First-principles data

Within MS-B86bl, tetragonal Ni2InSn in P4/mmm, #123 (remark: doubtful: it includes the strain energy of another functional's geometry) is found to have a formation energy of -0.09 eV per atom.
Within PBEsol, Hf2ScMn3Ge3 in Amm2 is found to have a formation energy of -0.58 eV per atom.
half-Heusler YNiBi in F-43m, #216 (at 8 GPa) was studied in r2SCAN, where its electron effective mass equals 0.68 electron masses.
Within evGW0@r2SCAN, trigonal SnGeHfO6 in P312, #149 is found to have a computed smallest direct gap of 4.029 eV.
BaSrRuCdO6 in Cm was studied in PBEsol, where its computed band gap equals 0.00 eV.
Within optB86b-vdW, tetragonal Ti3MoWAl in I4/mmm, #139 is found to have a density of states within about 0.4 eV of the Fermi level of 1.024 states/eV per atom.
orthorhombic Cd3Hg2STe4 in Imm2, #44 was studied in PBEsol, where its bulk modulus equals 45 GPa.
AcAg2BSe4 in I222 was studied in PBEsol, where its bulk modulus equals 66 GPa.
rhombohedral Sc6TeSe12 in R-3, #148 was studied in rev-vdW-DF2, where its density of states within about 0.4 eV of the Fermi level equals 0.241 states/eV per atom.
Sc2TaNbO8 in C2 was studied in r2SCAN+D3(BJ)-ATM (remark: doubtful: it includes the strain energy of another functional's geometry), where its formation energy equals -3.41 eV per atom.
trigonal InSnSb in P3m1, #156 was studied in WC, where its density of states within about 0.2 eV of the Fermi level equals 0.404 states/eV per atom and its mean Fermi velocity equals 8.425 10⁵ m/s.
Within optB86b-vdW, orthorhombic VCrB2 in Amm2, #38 (at 2.5 GPa) is found to have a density of states within about 0.2 eV of the Fermi level of 0.561 states/eV per atom and a mean Fermi velocity of 3.442 10⁵ m/s.
orthorhombic Eu2Fe4AsP3 in Amm2, #38 (on the lattice of Eu2Pd4AsP3) was studied in PBEsol, where its computed band gap equals 0.00 eV.
Mg6CdZnS8 in P4/mmm was studied in DD-r2SCANH, where its computed band gap equals 1.80 eV.
Within r2SCAN, orthorhombic Ca3Sn2O7 in Cmmm, #65 is found to have a formation energy of -2.31 eV per atom.
Within SevenNet-l3i5 (machine-learned potential), BaSiF in R-3m (remark: without LO-TO splitting) is found to have a highest zone-center phonon of 254 cm⁻¹.
orthorhombic Ra3SrO4 in Cmmm, #65 was studied in HISS+SOC, where its volume equals 21.5 Å³ per atom.
MgZn2F6 in P-31m (at 16 GPa) was studied in r2SCAN+D4, where its mean electronic relative permittivity equals 2.304, its long-wavelength refractive index (mean over directions) equals 1.518 and its birefringence (extraordinary less ordinary index) equals -0.040.
zinc-blende boron arsenide (+1.5% uniaxial strain along [001]) was studied in r2SCAN+D3(BJ)-ATM, where its energy relative to the unstrained cell equals 2.542 meV/atom and its uniaxial stress, positive in tension equals 4.021 GPa.
orthorhombic RbBa2TaO5 in Immm, #71 (+0.8% biaxial strain in the (010) plane) was studied in SevenNet-l3i5+D3(BJ) (machine-learned potential), where its energy relative to the unstrained cell equals 1.361 meV/atom and its mean in-plane stress, positive in tension equals 1.494 GPa.
Within HSE06, InAl3Sb4 in Pmm2 (+1.6% uniaxial strain along [100]) is found to have a computed smallest direct gap of 1.535 eV.
Within HSE06, orthorhombic GaAl2P2As in Imm2, #44 is found to have a computed smallest direct gap of 2.391 eV.
Within HSE06, tetragonal europium dicarbide in I4/mmm, #139 is found to have a lowest optical phonon at the zone centre (negative if imaginary) of 182.6 cm⁻¹.
orthorhombic V4CrMo3 in Fmmm, #69 was studied in r2SCAN+rVV10, where its computed band gap equals 0.00 eV.
rhombohedral lithium azide in R-3m, #166 was studied in WC, where its lowest optical phonon at the zone centre (negative if imaginary) equals 130.6 cm⁻¹.
Within SevenNet-l3i5 (machine-learned potential), orthorhombic BaTiRhP2 in F222, #22 is found to have a volume of 21.2 Å³ per atom.
rhombohedral antimony in R-3m, #166 (-0.5% biaxial strain in the (11-20) plane) was studied in PBEsol (remark: without LO-TO splitting), where its highest zone-center phonon equals 139 cm⁻¹. Experiment gives unstrained Sb (rhombohedral beta-phase (grey arsenic type), R-3m) a highest zone-centre phonon of 149.2 cm⁻¹ (Raman spectroscopy).
ZnSiO3 in R3c was studied in r2SCAN, where its lattice constant a equals 4.845 Å, its lattice constant c equals 12.36 Å, its density equals 5.612 g/cm³, its mean distance to the nearest neighbour equals 1.817 Å and its mean distance from Si to its 6 nearest neighbours equals 1.803 Å. In experiments on ZnSiO3 (amorphous), the density is 3.86 g/cm³ (glass).
tetragonal Hf4CoP in I422, #97 was studied in HSE06, where its formation energy equals -0.56 eV per atom.
tetragonal ScCoFeGe2 in I-4m2, #119 (-2.25% biaxial strain in the (001) plane) was studied in MACE-MPA-0 (machine-learned potential), where its lowest optical phonon at the zone centre (negative if imaginary) equals 104.2 cm⁻¹.
Within r2SCAN, cubic Fr2RbBiF6 in Fm-3m, #225 is found to have a volume of 24.0 Å³ per atom.
Within PBEsol, tetragonal MgCd2S3 in I-4m2, #119 (+1.5% uniaxial strain along [001]) is found to have a volume of 24.1 Å³ per atom.